Simulation summary

compound, space group, case, method, remark, result, lab value
ordered WS₀.₅Se₁.₅, "P3m1, no. 156", -, PBE+D3(BJ), -, theoretical band gap 0.81 eV, -
Li₂MnO₂, "P-3m1, no. 164", +1% [0001] uniaxial strain, SCAN, -, theoretical band gap 2.19 eV, -
NiCu, "Pm-3m, no. 221", -, r²SCAN, -, net moment 0.13 μB/atom, -
wurtzite zinc sulfide, "P6₃mc, no. 186", -, GGA-PBEsol, -, volume 19.2 Å³/atom, volume 19.81 Å³/atom (diffraction)
In₄Al₃P₇, "R3m, no. 160", -, GGA-PBE, -, energy of formation -0.37 eV/atom, -
Y6ScInN8, C2/m, -1.2% uniaxial strain along [001], LDA, -, lattice constant a 21.95 Å; lattice constant b 3.378 Å; lattice constant c 5.773 Å; density 6.276 g/cm³; mean distance to the nearest neighbour 2.345 Å; shortest distance from N to its first shell of neighbours 2.287 Å, -
GeBiGaS₄, "I-4m2, no. 119", at 1 gigapascals, GGA-PBE, -, density of states within about 0.2 eV of the Fermi level 0.108 states/eV per atom, -
L12 Pt3Sn, Pm-3m, -0.75% biaxial strain in the (110) plane, GGA-PBEsol, -, "density of states within about 0.2 eV of the Fermi level 0.295 states/eV per atom; mean Fermi velocity 3.109 10⁵ m/s; energy relative to the unstrained cell 1.669 meV/atom; mean in-plane stress, positive in tension -2.210 GPa", -
GaBNP, P-6m2, -0.5% biaxial strain in the (0001) plane, r²SCAN+rVV10, -, mean electron mass 0.24 m_e, -
ordered Ba₀.₅Sr₀.₅TiO₃, "P4/mmm, no. 123", -, GGA-PBE, -, mean electron mass 0.58 m_e, -
Ga₆P₅As, "P3m1, no. 156", +6.75% [0001]/[1-100] shear strain, r²SCAN, -, static permittivity 11.5, -
Fe₃AlC, "Pm-3m, no. 221", at the lattice parameters of Ti₃AlC, LDA, -, net moment 1.21 μB/atom, -
Sr₂ZrPbO₆, "P4/mmm, no. 123", -, HSE06, -, theoretical band gap 1.60 eV, -
HfWO₅, "Pm, no. 6", +1.5% isotropic strain within the (100) plane, MACE-MPA-0 (machine-learned potential), -, "energy relative to the unstrained cell 6.055 meV/atom; mean in-plane stress, positive in tension 5.101 GPa", -
Na₄TeO₅, "P-1, no. 2", at 16 gigapascals, GGA-PBE, doubtful, hole mass (harmonic mean over directions) 5.438 m_e, -
ordered CsPbBr₂.₅I₀.₅, "Cmmm, no. 65", "under biaxial strain of +1.6% in the (010) plane, other dimensions fixed", HSE06@PBE, -, theoretical smallest direct gap 2.136 eV, -
ordered Mg₀.₂₅Cd₀.₂₅Zn₀.₅O, "Pm, no. 6", -, GGA-PBE, -, shortest distance from Zn to its first shell of neighbours 1.967 Å; longest distance from Zn to its first shell of neighbours 2.041 Å, -
Na₂HgFeF₇, "Ima2, no. 46", -, PBE+U, -, energy of formation -2.51 eV/atom, -
TiSi₅C₆, "P31m, no. 157", -, GGA-PBE, -, hole mass (harmonic mean over directions) 1.568 m_e, -
CoPd₂NiGe₄, "Pm, no. 6", -, optB86b-vdW, -, density of states within about 0.2 eV of the Fermi level 0.326 states/eV per atom, -
MnMoGe2, P21, +1% biaxial strain in the (001) plane, MACE-MPA-0 (machine-learned potential), -, volume 15.1 Å³/atom, -
MgZn3S4, Pmm2, +2% biaxial strain in the (001) plane, SevenNet-0 (machine-learned potential), -, "energy relative to the unstrained cell 3.994 meV/atom; mean in-plane stress, positive in tension 1.506 GPa", -
zirconium nitride (ZrN), "P6₃/mmc, no. 194", -0.5% [0001] uniaxial strain, SevenNet-l3i5 (machine-learned potential), without LO-TO splitting, top optical phonon 740 cm-1, -
CsSnClI₂, "P4/mmm, no. 123", at 4 gigapascals, GGA-PBE, -, lattice constant a 6.008 Å; lattice constant c 5.304 Å; density 4.691 g/cm³; mean distance to the nearest neighbour 3.064 Å; shortest distance from I to its first shell of neighbours 3.004 Å; longest distance from I to its first shell of neighbours 3.004 Å, -